Within r²SCAN+rVV10, monoclinic SrSbS₂F [No. 11] is found to have a mass density of 4.45 g/cm³, an energy above the lowest-energy combination of other phases of 12 meV atom⁻¹ and an E_coh of 4.34 eV per atom.
Within r²SCAN+rVV10, from the Fermi surface, orthorhombic NiTa₂S₅ [No. 63] is found to have an average Drude plasma frequency of 0.61 eV.
Within r2SCAN meta-GGA, rhombohedral ThCuPO [No. 166] is found to have an atomic volume of 16.8 Å^3/atom.
hexagonal Sc₃Fe₃SiAs₂ [No. 189] was studied in r2SCAN meta-GGA, where its magnetic moment equals 0.25 μB per atom.
rhombohedral LaGaO3 [R-3c] was studied in r2SCAN meta-GGA, where its electronic contribution to the dielectric constant from r2SCAN equals 4.63.
Within r²SCAN+rVV10, monoclinic Rb₂PdI₆ [No. 12] is found to have a mass density of 4.48 g/cm³ and an E_coh of 2.39 eV per atom.
Within r2SCAN meta-GGA, CsCl-type YIr is found to have a mass density of 11.70 g/cm³, an energy above the lowest-energy combination of other phases of -5 meV atom⁻¹ and an electronic DOS g(E_F) of 0.24 per eV per atom.
hexagonal SrPd₂Ga [No. 194] was studied in r2SCAN meta-GGA, where its α_sol (flat surface) equals 35 %, its negative of the ratio of the real to the imaginary part of the permittivity at 800 nm equals 2.44, its 800 nm reflectivity equals 74 %, its visible light transmission (VLT) at 10 nm film thickness equals 48 % and its ΔR between polarizations at 800 nm equals 50 points.
Within r2SCAN meta-GGA, LaP3O9 [C2/m] is found to have an electronic dielectric constant of 2.63, a lowest zone-center optical phonon frequency of -27 cm^-1 and a maximum zone-center phonon frequency with LO-TO splitting of 1350 cm^-1.
Within Boltzmann equation in PET-MAD, on a structure that the potential relaxed and DFT didn't, cubic Y₂O₃ [No. 206] (temperature: 300, grain: 20) is found to have an average phonon thermal conductivity at 300 K from Boltzmann transport with an ML potential of 12.30 W m⁻¹ K⁻¹, a maximum directional lattice thermal conductivity κ_lat at T = 300 K (BTE with MLIP force constants) of 12.30 W m⁻¹ K⁻¹, a min. principal κ_L (300 K, BTE, MLIP) of 12.3 W m⁻¹ K⁻¹, a κ_L anisotropy (max/min) at 300 K from the phonon BTE with an ML potential of 1.00, a mean lattice contribution to the thermal conductivity at 300 K with all elements monoisotopic (Boltzmann equation, machine-learnt potential) of 12.30 W m⁻¹ K⁻¹ and a MLIP-predicted mean relative line width of the phonon modes at 300 K from the Peierls-Boltzmann equation of 1.4 %. Experimentally, it has a thermal conductivity of 13.6 W/(m K) (295 K).
cubic KN₃ [No. 205] was studied in r²SCAN+rVV10, where its magnetic moment equals 0.00 μB per atom.
Within r2SCAN meta-GGA, monoclinic La₂Cu [No. 12] is found to have an electronic DOS g(E_F) of 0.96 per eV per atom.
AlF3 [Fd-3m] was studied in r²SCAN+rVV10, where its magnetic moment equals 0.00 μB per atom.
hexagonal Zr₂NSe [No. 194] was studied in r2SCAN meta-GGA, where its mass density equals 7.13 g/cm³, its E_coh equals 6.33 eV per atom and its electronic DOS g(E_F) equals 0.383 per eV per atom.
Th2COF2 [R3m] was studied in DD-r²SCANH with spin-orbit coupling, where its calculated band-gap energy equals 3.30 eV.
Within HSE06 hybrid DFT, monoclinic Hg₄SiS₆ [No. 9] is found to have a magnetic moment of 0.00 μB per atom.
Within PBEsol with the coupling to phonons, tetragonal Ru₂PdBe₂ [No. 139] is found to have an electronic specific heat coefficient γ of 9.88 mJ/(mol K²).
Ti2Ir [I4/mmm] was studied in linear response in PBEsol, where its dimensionless e-ph coupling constant equals 0.15.
Within isotropic Eliashberg theory in r²SCAN, tetragonal MoZnAl₂ [No. 139] is found to have a T_c obtained from the isotropic Eliashberg equations with the r²SCAN functional of 0.6 K.
monoclinic KI₅O₁₂ [No. 5] was studied in r2SCAN meta-GGA, where its maximum thickness-extensional electromechanical coupling k_t² equals 16.3 %, its maximum longitudinal piezoelectric strain coefficient equals 34.7 pC/N, its maximum longitudinal piezoelectric constant e_33 equals 0.93 C/m², its maximum effective transverse piezoelectric coefficient e31,f equals 1.03 C/m², its maximum longitudinal piezoelectric voltage coefficient equals 198.4 mV m/N and its highest thin-film figure of merit for energy harvesting (e31,f²/ε) equals 4.6 GPa.
Within r²SCAN+rVV10, HgCrO4 [C2/c] is found to have a ΔE_f of -1.34 eV per atom.
tetragonal Ca₂RhH₆ [No. 123] was studied in r2SCAN meta-GGA, where its magnetic moment equals 0.00 μB per atom.
monoclinic ZrPI [No. 12] was studied in rev-vdW-DF2, where its ΔE_f equals -0.94 eV per atom.
cubic LiMgAg₂ [No. 225] was studied in r2SCAN meta-GGA, where its bulk resistivity at room temperature equals 6.0 uOhm cm.